DFT results

- GeSe, ultrathin sheet, +1.6% uniaxial strain in its plane, at right angles to a shortest lattice vector, other dimensions held: HSE06@PBE calculated E$_g$ (direct) 3.123 eV
- trigonal BaMg$_2$Sb$_2$ (P-3m1): MACE-MPA-0 (machine-learned potential) formation energy per atom -0.77 eV atom⁻¹
- AlBN2 (Pmma), at 4.5 GPa: DFT (LDA) calculated E$_g$ (direct) 2.587 eV
- SnGe7Se8 (Cm), +0.8% biaxial strain in the (001) plane: r²SCAN+rVV10 strain energy 0.904 meV atom⁻¹, average of the two in-plane principal stresses (tension taken as positive) 0.724 GPa
- monoclinic Cd$_2$Sn$_2$AsP$_3$ (Cm): r²SCAN+D3(BJ) (remark: doubtful: it includes the strain energy of another functional's geometry) energy per atom referenced to the C2 atomic arrangement 30.97 meV atom⁻¹
- β-NaFeO2-type LiInS$_2$, +1.5% shear strain between [100] and [010]: MACE-MPA-0 (machine-learned potential) softest optical mode frequency at q = 0 (negative if unstable) 55.37 cm⁻¹
- cubic GeTe: DFT (LDA) calculated band gap 0.16 eV [expt.: GeTe (distorted rock salt, R3m): band gap = 0.6 eV]
- zinc-blende GaSb (F-43m): PBE+D3(BJ) Vickers hardness (empirical model) 4.500 GPa, longitudinal sound velocity v$_l$ (polycrystalline) 4.034 km/s, S-wave velocity of the polycrystalline material 2.341 km/s, θ$_D$^el 251.1 K [expt.: Knoop hardness = 450 kgf/mm², or 4.41 GPa (25 g load, orientation-dependent), longitudinal speed of sound = 4.3 km/s, transverse speed of sound = 2.52 km/s, Debye temperature = 270 K (ZnS type)]
- rhombohedral BeGeSb$_2$ (R3m): DFT (LDA) calculated band gap 0.00 eV
- orthorhombic VWTi$_2$O$_8$ (Pmmm): DFT-PBEsol net spin moment 0.12 Bohr magnetons per atom
- monoclinic Sn$_6$SSe$_2$Te$_3$ (C2/m), on the lattice of Ge6SSe2Te3: DFT (LDA) (remark: doubtful: the gap is so narrow that the bands may be crossed or inverted) calculated E$_g$ (direct) 0.163 eV
- monoclinic Ge$_2$Si (C2/m): DFT-PBEsol a 13.12 Å, cell length b 3.963 Å, c-axis length 5.594 Å, D$_{calc}$ 4.375 g/cc, ⟨d$_{NN}$⟩ 2.390 Å, angle β between the conventional lattice vectors a and c 115.2 °
- tetragonal Cs$_2$AgF$_4$ (I4/mmm): DFT-PBE volume 21.8 Å³/atom [expt.: volume = 21.27 Å³/atom (diffraction)]
- orthorhombic Cd$_2$MnSeTe$_2$ (Imm2), -2% biaxial strain in the (001) plane: DFT-r2SCAN largest local magnetic moment (spin contribution) 4.290 μ_B
- monoclinic Ga$_3$AlSbPAs$_2$ (Pm): PET-MAD-S 1.6+D3(BJ) (machine-learned potential) volume 23.2 Å³/atom
- tetragonal AlInN$_2$ (P-4m2), on the lattice of ScInN2: DFT-PBEsol calculated band gap 0.49 eV [expt.: Al0.5In0.5N (alloy, wurtzite, P63mc): optical gap = 2.56 eV (film, sputtered on sapphire, degenerate n-type 10^20-10^21 cm-3, Burstein-Moss shifted)]
- CaF2-type CoSi$_2$, -1.5% biaxial strain in the (001) plane: DFT-PBEsol (remark: without LO-TO splitting) highest optical phonon frequency at Γ 360 cm⁻¹
- cubic RuCuAl (F-43m): DFT-PBE (remark: doubtful) Voigt–Reuss–Hill shear modulus 12.55 GPa, VRH-averaged elastic modulus E 36.59 GPa, elastic stiffness coefficient c$_{11}$ 155.5 GPa, elastic stiffness coefficient c$_{12}$ 138.2 GPa, elastic stiffness coefficient c$_{44}$ 16.10 GPa, Voigt-Reuss-Hill Poisson ratio ν$_{VRH}$ 0.458
- orthorhombic HfTi$_3$Si$_4$ (Pmmm), +1.5% biaxial strain in the (001) plane: DFT-r2SCAN a 3.757 Å, cell length b 4.352 Å, c-axis length 7.548 Å, D$_{calc}$ 5.846 g/cc, ⟨d$_{NN}$⟩ 2.645 Å, d$_{min}$(Hf–first shell) 2.708 Å
- cubic TiSe$_2$ (Pa-3), at 2 GPa: GFN1-xTB (tight binding) volume 18.6 Å³/atom [expt.: TiSe2 (P-3m1) at ambient pressure: volume = 21.60 Å³/atom (diffraction)]
- Sn5S2SeTe2 (I4mm), at 1.5 GPa: DFT-PBE volume 28.6 Å³/atom
- zinc-blende BAs: DFT-PBE CBM effective mass 0.30 mₑ
- zinc-blende GaP: DFT-PBEsol volume 20.1 Å³/atom [expt.: volume = 20.24 Å³/atom (diffraction)]
- monoclinic K$_6$Si$_2$O$_7$ (P2$_1$/c), +4.5% biaxial strain in the (100) plane, other dimensions held: vdW-DF2 calculated E$_g$ (direct) 3.038 eV
- Zr$_2$Se$_3$S$_3$, ultrathin sheet: DFT-PBE (remark: doubtful) CBM depth below vacuum 4.74 eV
- NiIn$_2$S$_4$ thiospinel: DFT-PBEsol (remark: not the ground state) D$_{calc}$ 4.959 g/cc, ⟨d$_{NN}$⟩ 2.329 Å, a 10.37 Å, average of the 4 shortest interatomic distances from the Ni site 2.217 Å [expt.: density = 4.794 g/cm³ (spinel, X-ray density), a = 10.464 Å (spinel)]
- monoclinic CaFeSi$_2$O$_6$ (C2/c), -2.25% uniaxial strain along [001]: WC largest local magnetic moment (spin contribution) 3.404 μ_B
- LuAgZnP2 (P3m1): SCAN calculated band gap 0.59 eV
- trigonal C$_2$Si (P3m1), -3.6% biaxial strain in the (0001) plane, other dimensions held: DFT-PBE static dielectric constant 9.0
- In2Ga3P2As3 (Cm), +1.5% biaxial strain in the (010) plane, other dimensions held: HSE06@PBE calculated E$_g$ (direct) 0.920 eV
- Pb2Sn2TeSSe2 (P4/mmm), -0.75% isotropic strain within the (100) plane: DFT-PBEsol strain energy 0.988 meV atom⁻¹, average of the two in-plane principal stresses (tension taken as positive) -0.763 GPa
- orthorhombic perovskite LuCoO$_3$: PBE+U volume 10.1 Å³/atom [expt.: volume = 10.01 Å³/atom (diffraction)]